Computed values

rhombohedral RbMnVO4 (R-3) by PBE+U → unit-cell edge length a 5.301 Å, unit-cell edge length c 30.19 Å
rhombohedral YSc2Al2N5 (R3m) by PBE → unit-cell edge length a 3.148 Å, unit-cell edge length c 38.18 Å, mass density 4.602 g/cm^3, mean NN distance 2.190 Å
tetragonal BaCdAsF (P4/nmm), under uniaxial strain of +2% in the [001] direction by PBEsol → unit-cell edge length a 4.356 Å, unit-cell edge length c 9.599 Å, mass density 6.265 g/cm^3, mean NN distance 2.702 Å, minimum distance from Ba to its nearest neighbors 2.636 Å, distance from barium to the furthest atom in its first coordination sphere 2.636 Å; vs observed: unstrained BaCdAsF (P4/nmm): a = 4.401 Å (powder)
hexagonal ordered In0.5Ga0.5S (P-6m2) by PBE+D3(BJ) → unit-cell edge length a 3.728 Å, unit-cell edge length c 15.71 Å, mass density 4.365 g/cm^3, mean NN distance 2.441 Å
monoclinic ordered Na0.5Li0.5AsSe2 (Cm), under uniaxial strain of +2% in the [010] direction by PBEsol → unit-cell edge length a 5.574 Å, b lattice parameter 5.592 Å, unit-cell edge length c 11.62 Å, mass density 4.554 g/cm^3, mean NN distance 2.472 Å, minimum distance from As to its nearest neighbors 2.329 Å
hexagonal HfZr5N6 (P-6m2) by r2SCAN → unit-cell edge length a 3.177 Å, unit-cell edge length c 16.44 Å, mass density 8.303 g/cm^3, mean NN distance 2.285 Å, minimum distance from Zr to its nearest neighbors 2.290 Å, distance from zirconium to the furthest atom in its first coordination sphere 2.303 Å
hexagonal In6GeS (P-6m2), external pressure of 2 GPa by PBE → unit-cell edge length a 4.827 Å, unit-cell edge length c 11.83 Å, mass density 5.520 g/cm^3, mean NN distance 2.716 Å, minimum distance from Ge to its nearest neighbors 2.740 Å, distance from germanium to the furthest atom in its first coordination sphere 2.787 Å
rhombohedral Ti4NbN5 (R-3m), under uniaxial strain of +1.6% in the [0001] direction by PBEsol → unit-cell edge length a 2.975 Å, unit-cell edge length c 37.57 Å, mass density 6.132 g/cm^3, mean NN distance 2.115 Å, minimum distance from Nb to its nearest neighbors 2.199 Å, distance from niobium to the furthest atom in its first coordination sphere 2.199 Å
rhombohedral ordered Hf0.4Ti0.6C (R-3m), -1% isotropic strain within the (0001) plane by PBE → unit-cell edge length a 3.135 Å, unit-cell edge length c 38.77 Å, mass density 8.466 g/cm^3, mean NN distance 2.216 Å, minimum distance from C to its nearest neighbors 2.192 Å, distance from carbon to the furthest atom in its first coordination sphere 2.273 Å
trigonal ZrTa3Nb4N8 (P3m1) by r2SCAN → unit-cell edge length a 2.984 Å, unit-cell edge length c 22.40 Å, mass density 10.74 g/cm^3, mean NN distance 2.207 Å, minimum distance from Nb to its nearest neighbors 2.177 Å, distance from niobium to the furthest atom in its first coordination sphere 2.232 Å
hexagonal Ta2InSnS4 (P-6m2), under uniaxial strain of -1.5% in the [0001] direction by PBEsol → unit-cell edge length a 3.289 Å, unit-cell edge length c 34.40 Å, mass density 7.457 g/cm^3, mean NN distance 2.524 Å, minimum distance from Sn to its nearest neighbors 2.741 Å, distance from tin to the furthest atom in its first coordination sphere 2.756 Å
monoclinic Na4B2O5 (C2/c), -1% isotropic strain within the (100) plane by PBE → unit-cell edge length a 10.76 Å, b lattice parameter 7.988 Å, unit-cell edge length c 6.346 Å, mass density 2.506 g/cm^3, mean NN distance 1.733 Å, minimum distance from O to its nearest neighbors 1.370 Å; vs observed: Na4B2O5 (C2/c): a = 10.618, b = 8.015, c = 6.287 Å (on the paper's own axes)